Calculated properties

According to WC, cubic SrTiO3 in Pm-3m has a calculated minimum direct energy gap of 2.200 eV. Experiment gives it a smallest direct gap of 3.75 eV (perovskite, ellipsometry).

According to GW (G₀W₀@PBEsol), zinc blende aluminum arsenide in F-43m, cubic has a calculated minimum direct energy gap of 2.930 eV. Measurements on it find a smallest direct gap of 3.1 eV.

At the PBEsol level, orthorhombic MgZnF<sub>4</sub> in Cmmm, orthorhombic (shear strain of +4.5% between the [010] and [001] directions) shows a calculated minimum direct energy gap of 4.754 eV.

According to PBEsol+D3(BJ), hexagonal MgBeSe<sub>2</sub> in P6<sub>3</sub>mc, hexagonal has a calculated minimum direct energy gap of 2.808 eV.

According to HSE06@PBE, monoclinic Mg<sub>3</sub>CdZn<sub>4</sub>O<sub>8</sub> in Pm, monoclinic has a calculated minimum direct energy gap of 2.548 eV.

At the SCAN level, MgHgHF3 in No. 63 shows a calculated minimum direct energy gap of 3.709 eV.

According to PBEsol, orthorhombic indium monoselenide in Pnnm, orthorhombic has a calculated minimum direct energy gap of 1.009 eV. When InSe (layered) is measured, the smallest direct gap is 1.42 eV (optical).

At the LDA level, hexagonal lead sulphide in P6<sub>3</sub>mc, hexagonal shows a calculated minimum direct energy gap of 1.074 eV. Measurements on PbS (rocksalt, Fm-3m) find a smallest direct gap of 0.41 eV (300 K).